Simulation summary

## trigonal Co3Ag3Cu3InPd2 (space group P3m1)
PBE results
remark: doubtful: it includes the strain energy of another functional's geometry
E_form: 0.2 eV atom⁻¹

## tetradymite-type Sb2SeTe2, nanosheet, 3L
HSEsol results
computed minimum direct band gap: 0.420 eV
measured: bulk Sb2SeTe2 (R-3m): band gap 0.34 eV (296 K, optical transmission)

## cubic SnP, neutral oxygen interstitial (O_i), pure-element reservoirs, 32-atom supercell
PBEsol results
remark: doubtful
formation enthalpy: -1.3 eV

## δ-Pd2Al3, neutral oxygen interstitial (O_i), 30-atom simulation cell, Pd-rich chemical potentials
PBE results
remark: doubtful: it includes the strain energy of another functional's geometry
formation enthalpy: -1.5 eV

## orthorhombic ordered PtGe0.5Si0.5 (space group Pmma)
PBE results
electronic density of states near the Fermi level (within about 0.4 eV): 0.179 states/eV per atom

## monoclinic AlSe (space group C2/m), nanosheet, 1 ML
SevenNet-l3i5+D3(BJ) (machine-learned potential) results
cleavage energy: 0.3 J/m²

## triclinic ordered Ba0.75Sr0.25MoO4 (space group P1), neutral vacancy on the oxygen sublattice (V_O) (site 7 of 16), pure-element reservoirs, 24-atom supercell
r2SCAN+rVV10 results
formation enthalpy: 5.3 eV

## CoCu (space group P63/mmc), (10-10) surface, 4.3 Å film
PBEsol results
remark: doubtful: the average over energy may be far from the value at the Fermi level itself, and can even change the other way
electronic density of states near the Fermi level (within about 0.2 eV): 0.906 states/eV per atom
spin polarization P close to the Fermi level: -61.17 %

## Sb2S3 (space group Pnma), sheet, 3 layers
PBE results
computed minimum direct band gap: 1.350 eV
measured: bulk Sb2S3 (Pnma): smallest direct gap 1.72 eV (single crystal, direct, optical absorption)

## monoclinic ordered Ga0.25Sc0.25Al0.5N (space group Pm)
optB88-vdW results
remark: doubtful: it includes the strain energy of another functional's geometry
E_form: -1.4 eV atom⁻¹

## orthorhombic Cu3BiS3 (space group P212121), selenium-on-sulfur substitution (Se_S) (site 2 of 3), substituted fraction x = 1/12
HSE06 results
computed largest Eg near the Fermi energy: 1.540 eV
computed electronic gap between occupied and empty levels: 1.540 eV
measured: undoped Cu3BiS3 (wittichenite, P212121): band gap 1.2 eV

## orthorhombic ordered W0.5Mo0.5Si2 (space group Cmme), neutral nitrogen interstitial (N_i), pure-element reservoirs, 36-atom supercell
r²SCAN results
remark: doubtful: it includes the strain energy of another functional's geometry
formation enthalpy: 3.2 eV

## monoclinic ordered Ge2.5Sn0.5N4 (space group Pm), neutral vacancy on the germanium sublattice (V_Ge) (site 1 of 5), 28-atom simulation cell
PBE results
remark: doubtful
maximum local spin moment: 0.723 Bohr magnetons

## AlSb (space group F-43m), (110) surface, 13.2 Å film
LAK results
IP: 5.0 eV
measured: ionisation energy 5.22 eV (single crystal, (110) face, 2e+17 carriers per cm³, 300 K, p-type, photoemission threshold)

## trigonal ordered W0.5Mo0.5Se1.5Te0.5 (space group P3m1), neutral tellurium on the molybdenum site (Te_Mo), pure-element reservoirs, 24-atom supercell
r2SCAN+rVV10 results
remark: doubtful: it includes the strain energy of another functional's geometry
formation enthalpy: 5.6 eV

## trigonal ordered In0.5Ga0.5S0.25Se0.75 (space group P3m1), neutral vacancy on the indium sublattice (V_In) (site 2 of 2), pure-element reservoirs, 32-atom supercell
PET-OMat-S (machine-learned potential) results
remark: doubtful: it includes the strain energy of another functional's geometry
formation enthalpy: 2.0 eV

## tetragonal VIr3 (space group I4/mmm), (100) face, slab thickness = 5.7 Å
PET-MAD-S 1.6 (machine-learned potential) results
surface energy γ: 3.4 J/m²

## monoclinic ordered PbS0.5Se0.25Te0.25 (space group P2/m), neutral lead on the sulfur site (Pb_S) (site 1 of 2), 32-atom simulation cell
LDA results
remark: doubtful: the moment doesn't fit the electron count, so bands are partly filled on this k-mesh
cell spin magnetic moment: 1.133 Bohr magnetons
maximum local spin moment: 0.312 Bohr magnetons

## cubic BAs, (110) face, slab thickness = 10.2 Å
PBE results
surface energy γ: 1.5 J/m²

## trigonal B3N2P (space group P3m1), silicon-on-phosphorus substitution (Si_P), substituted fraction x = 1/4
r²SCAN results
electronic density of states near the Fermi level (within about 0.4 eV): 0.057 states/eV per atom

## CaF2 (space group Pnma), neutral F vacancy (3-fold site), 24-atom cell, F-rich
PBEsol results
formation enthalpy: 6.6 eV

## FeSi-type RuGe, (001) face, slab thickness = 7.2 Å
PBEsol results
surface energy γ: 1.9 J/m²

## hexagonal HfAuGa (space group P-6m2)
vdW-DF2 results
electronic density of states near the Fermi level (within about 0.4 eV): 0.489 states/eV per atom

## HfZrO4 (space group Pc), (010) surface, 10.5 Å film
PBEsol results
IP: 7.2 eV